DFT results

Q: What does DFT (PBE) give for trigonal HfTiNbN3 in P3m1, No. 156 (biaxially strained by -2.4% in the (0001) plane, cell otherwise fixed)?
A: The average nearest-neighbor distance ⟨dNN⟩ is 2.150 Å and the shortest N–X distance (X in the first shell) is 2.094 Å.

Q: What does DFT (PBE) give for hexagonal Tl3ClBr2 in P-6m2, No. 187 (biaxial ε∥ = -2.4%, (0001) plane)?
A: The lowest zone-center optical phonon frequency (negative if imaginary) is 23.54 1/cm.

Q: What does DFT (PBEsol) give for orthorhombic CoNiAl2 in Cmcm, No. 63 (biaxial ε∥ = +2%, (001) plane)?
A: The net magnetic moment μ is 0.00 μB/atom.

Q: What does rVV10 give for GaGe2SbTe5 in P3m1?
A: The a is 4.276 Å, the unit-cell edge length c is 17.02 Å, the ρ is 6.005 g cm⁻³, the average nearest-neighbor distance ⟨dNN⟩ is 2.967 Å, the shortest Ge–X distance (X in the first shell) is 2.964 Å and the maximum distance from Ge to its first-shell neighbors is 3.088 Å.

Task: estimate the DFT (r2SCAN) result for Zr2TaMoC4 in C2/m (+3% biaxial strain in the (100) plane).
Answer: N(E) within ~0.2 eV of EF 0.378 states/eV per atom, strain energy Es 35.73 meV per atom and mean biaxial stress (tension positive) 15.53 GPa

Task: estimate the DFT (PBEsol) result for TaNbAs2 in Pm.
Answer: formation energy from the elements -0.05 eV/atom

Task: estimate the DFT (r2SCAN) result for cubic Ba2BiTaO6 in Fm-3m, No. 225 ([111] axis strained uniaxially by +1%).
Answer: mean atomic volume 16.0 Å3/atom

Q: What does DFT (PBEsol) give for Ti3AlC2 in P63/mmc (+0.5% biaxial strain in the (0001) plane)?
A: The N(E) within ~0.4 eV of EF is 0.320 states/eV per atom, the strain energy Es is 0.780 meV per atom and the mean biaxial stress (tension positive) is 2.046 GPa.

Task: estimate the DFT (PBE) result for monoclinic Cu2Ag5In3 in Pm, No. 6 (biaxial ε∥ = -3%, (001) plane).
Answer: N(E) within ~0.2 eV of EF 0.343 states/eV per atom, strain energy Es 9.766 meV per atom and mean biaxial stress (tension positive) -2.766 GPa

Task: estimate the MEAM (force field) result for hexagonal FeCo9 in P-6m2, No. 187.
Answer: bulk modulus K 198 GPa

Q: What does rSCAN give for a sheet of MoSTe (remark: doubtful)?
A: The EA is 4.30 eV.

Task: estimate the DFT (PBEsol) result for orthorhombic FePt2Ni in Cmmm, No. 65.
Answer: a 5.403 Å, unit-cell parameter b 7.177 Å, unit-cell edge length c 2.696 Å, ρ 16.03 g cm⁻³ and average nearest-neighbor distance ⟨dNN⟩ 2.619 Å
Experimentally, FePt2Ni (ferronickelplatinum, P4/mmm) has a density of 15.39 g/cm³.

Q: What does GW (G0W0 from PBE) give for GaInP2 in P3m1?
A: The calculated band gap is 1.48 eV.
As measured, GaInP2 (phase not stated) has a band gap of 1.8 eV.

Q: What does TPSS give for hexagonal TaTiN2 in P-6, No. 174?
A: The N(E) within ~0.4 eV of EF is 0.347 states/eV per atom.

Q: What does DFT (PBEsol) give for monoclinic MnFeP2 in Cc, No. 9?
A: The ρ is 6.414 g cm⁻³, the average nearest-neighbor distance ⟨dNN⟩ is 2.221 Å, the a is 6.086 Å, the unit-cell parameter b is 10.24 Å, the unit-cell edge length c is 6.490 Å and the conventional unit-cell parameter β is 117.9 degrees.

Q: What does DFT (PBE) give for monoclinic W2MoGeSi5 in Cm, No. 8?
A: The a is 8.581 Å, the unit-cell parameter b is 3.245 Å, the unit-cell edge length c is 9.746 Å, the ρ is 8.947 g cm⁻³, the average nearest-neighbor distance ⟨dNN⟩ is 2.618 Å and the conventional unit-cell parameter β is 112.3 degrees.

Task: estimate the DFT (PBEsol) result for hexagonal yttrium antimonide in P63/mmc, No. 194.
Answer: isotropic aggregate VP 4.362 km/s, transverse wave speed cT in a polycrystalline solid 2.491 km/s and Debye temperature ΘD from the average sound velocity 266.5 K

Q: What does WC give for a sheet of WMo3SSe7 (+2% biaxial strain in its plane)?
A: The conduction-band effective mass is 0.40 m0.

Q: What does MACE-MPA-0 (machine-learned potential) give for cubic lithium aluminum hydride in P-43m, No. 215 (biaxial ε∥ = +1.5%, (110) plane)?
A: The mean atomic volume is 11.7 Å3/atom.
Measurements on unstrained LiAlH4 (P21/c) find a volume of 11.47 Å³/atom (diffraction).

Task: estimate the DFT (PBE) result for monoclinic Mg2ZnO3 in C2/m, No. 12 (biaxial ε∥ = -1.5%, (001) plane).
Answer: calculated band gap 2.77 eV

Q: What does revPBE give for hexagonal PtAu in P-6m2, No. 187 (biaxially strained by +2.25% in the (0001) plane, cell otherwise fixed) (remark: without LO-TO splitting)?
A: The top zone-centre optical mode is 142 1/cm.

Task: estimate the PW91 result for VMoZn6 in P4/mmm (+2.4% biaxial strain in the (100) plane).
Answer: N(E) within ~0.2 eV of EF 0.325 states/eV per atom

Task: estimate the DFT (PBE) result for hexagonal Hf3Si3N8 in P-6, No. 174.
Answer: ρ 6.343 g cm⁻³, average nearest-neighbor distance ⟨dNN⟩ 1.837 Å, a 8.360 Å, unit-cell edge length c 3.165 Å and mean distance between the hafnium site and the 4 closest atoms 2.028 Å

Q: What does PBE+U give for monoclinic Li4Ti5V3O16 in Cm, No. 8?
A: The formation energy from the elements is -3.01 eV/atom.